First-principles data

At the LDA level, monoclinic BaSrTh2O6 (P21/m) (compare: mixture) shows a LDA equilibrium volume of 16.81 Å3/atom and an E_f (LDA) of -3.662 eV atom⁻¹.
At the LDA level, Li4CoO4 (Cmcm) (compare: mixture) shows a LDA equilibrium volume of 9.13 Å3/atom, an E_f (LDA) of -1.783 eV atom⁻¹ and a largest atomic magnetic moment in the local density approximation of 2.74 μB.
At the LDA level, tetragonal TiTa8Te (P4/nmm) (compare: mixture) shows a LDA equilibrium volume of 17.94 Å3/atom and an E_f (LDA) of -0.128 eV atom⁻¹.
According to LDA, tetragonal Sc2RhIr4AlB2 (P4/mbm) (compare: elements) has a LDA equilibrium volume of 12.74 Å3/atom and an E_f (LDA) of -0.961 eV atom⁻¹.
At the LDA level, hexagonal KNiBr3 (P63/mmc) (compare: mixture) shows a LDA equilibrium volume of 24.43 Å3/atom, an E_f (LDA) of -0.872 eV atom⁻¹ and a largest atomic magnetic moment in the local density approximation of 1.18 μB.
According to LDA, orthorhombic Au4BrCl3 (Pmm2) (compare: mixture) has a LDA equilibrium volume of 23.89 Å3/atom and an E_f (LDA) of -0.192 eV atom⁻¹.
At the LDA level, rhombohedral Li4Pt3O8 (R-3m) (compare: mixture) shows a LDA equilibrium volume of 10.16 Å3/atom and an E_f (LDA) of -1.421 eV atom⁻¹.
At the LDA level, orthorhombic germanium difluoride (P212121) (compare: mixture) shows a LDA equilibrium volume of 14.24 Å3/atom and an E_f (LDA) of -2.233 eV atom⁻¹. In the lab, it shows a volume of 16.73 Å³/atom (diffraction) and a formation enthalpy of -2.2745 eV/atom (298 K).
At the LDA level, tetragonal zinc metaborate (I-4) (compare: mixture) shows a LDA equilibrium volume of 8.04 Å3/atom and an E_f (LDA) of -2.470 eV atom⁻¹.
According to LDA, tetragonal Be2PdS3 (P42/mmc) (compare: mixture) has a LDA equilibrium volume of 15.11 Å3/atom and an E_f (LDA) of -0.891 eV atom⁻¹.
According to LDA, Li5DyS4 (R-3m) (compare: mixture) (remark: 4f levels left out) has a LDA equilibrium volume of 16.71 Å3/atom and an E_f (LDA) of -1.585 eV atom⁻¹.
At the LDA level, sudburyite (palladium antimonide) (P63/mmc) (compare: mixture) shows a LDA equilibrium volume of 19.69 Å3/atom and an E_f (LDA) of -0.464 eV atom⁻¹. Measurements on PdSb (P63/mmc) find a volume of 20.10 Å³/atom (diffraction).